Computed values

HfNbS₄ (space group P3̄m1, No. 164), neutral Hf vacancy (V_Hf), 24-atom supercell, referenced to the pure elements / PET-OMat-S (machine-learned potential) (remark: doubtful: it includes the strain energy of another functional's geometry) / defect formation enthalpy ΔH_f 8.28 eV
ZnGeN₂(112̄0) surface (space group P3m1, No. 156), 4.8 Å thick film / PBEsol / electron affinity 5.23 eV
InCu3O2 (space group R-3m), (0001) surface, 6.5 Å film / PBE / calculated E_g^dir 0.939 eV
HfGeSi₂O₈ (space group C2, No. 5), neutral Si vacancy (V_Si) (site 1 of 2), 24-atom supercell / HSE06@PBE / calculated largest energy gap near the Fermi level 2.610 eV / calculated energy of the lowest unoccupied state relative to the highest occupied state 2.149 eV / net μ_spin per cell 4 μB / maximum spin magnetic moment on a single atom 0.421 μB
Fe₅Co₃ (space group Im3̄m, No. 229) / PBEsol / spin polarisation near the Fermi level -38.58 % / maximum spin magnetic moment on a single atom 2.696 μB
O1-NiO₂ (space group P3̄m1, No. 164), 2D sheet, layer count 4 / LDA+U / E_vac − E_VBM 8.72 eV
ZrO2 (space group P42/nmc) / RPBE / calculated E_g^dir 4.220 eV; vs measured: ZrO2 (tetragonal, P42/nmc): smallest direct gap 5.87 eV (film, nanostructure, 5 nm layers in Al2O3 nanolaminate, Al2O3 absorption subtracted, optical transmission and reflection)
LaB₆ (space group Pm3̄m, No. 221) / optB86b-vdW / density of states within about 0.4 eV of the Fermi energy 0.139 states/eV per atom
B2 KCl (space group Pm-3m), (110) surface, 16.3 Å film / PBE+D4 / E_vac − E_VBM 5.56 eV; vs measured: KCl (Fm-3m): ionisation energy 8.6 eV (slow-electron absorption)
MgZnGeO₄ (space group Imma, No. 74) / LDA (remark: doubtful: it includes the strain energy of another functional's geometry) / E_f -2.17 eV atom⁻¹
zabuyelite (Li₂CO₃), (001)-oriented surface, 5.6 Å thick film / PBE0@PBE / calculated E_g^dir 7.540 eV; vs measured: bulk Li2CO3 (C2/c): optical gap 7.5 eV (roughly, between 7.1 and 7.6 eV by the onset's assumed shape, at 295 K, by reflection electron energy loss spectroscopy)
Y₂GeSiO₇ (space group Cm, No. 8), F atom occupying an O lattice site (F_O) (site 5 of 5), substitution level 1/21 / PBE / calculated largest energy gap near the Fermi level 2.872 eV / calculated energy of the lowest unoccupied state relative to the highest occupied state 0.428 eV
HfVO₄ (space group Cmmm, No. 65) / r2SCAN / maximum spin magnetic moment on a single atom 0.819 μB
B4 ZnO(101̄0) surface, 8.4 Å thick film / PBE+D3 / surface energy per unit area 1.35 J m⁻²
Heusler Co₂MnSi(110) surface, 3.9 Å thick film / PBE (remark: doubtful: it includes the strain energy of another functional's geometry) / surface energy per unit area 2.32 J m⁻²
Cd₂AsCl (space group R3m, No. 160) / PBEsol / E_f -0.32 eV atom⁻¹
Ag₃Sn (space group P6̄m2, No. 187), Bi atom occupying a Sn lattice site (Bi_Sn), x_Bi = 25% / r2SCAN+D3(BJ) / density of states within about 0.4 eV of the Fermi energy 0.290 states/eV per atom
YP (space group I4/mmm, No. 139) / PW91 / density of states within about 0.4 eV of the Fermi energy 0.122 states/eV per atom
Cu (space group Fm3̄m, No. 225), neutral H in an interstitial position (Hᵢ), 27-atom supercell / PBE+D3(BJ) / density of states within about 0.4 eV of the Fermi energy 0.296 states/eV per atom
LaBi₂FeO₆ (space group R3, No. 146), Cd atom occupying a Bi lattice site (Cd_Bi) (6-fold site), substitution level 1/6 / PBE (remark: doubtful: the result may owe much to the strain of another method's geometry) / net μ_spin per cell 12 μB
Mg₂SSe(110) surface (space group P4/mmm, No. 123), 5.3 Å thick film / r2SCAN+rVV10 / electron affinity 2.54 eV
TiRuTe(110) surface (space group F4̄3m, No. 216), 10.7 Å thick film / HSE06 / calculated bandgap 0.88 eV
B2 TiRu(110) surface (space group Pm3̄m, No. 221), 8.6 Å thick film / PBEsol / work function 4.67 eV
GaAl₂As₃ (space group P3m1, No. 156) / LDA / calculated E_g^dir 0.940 eV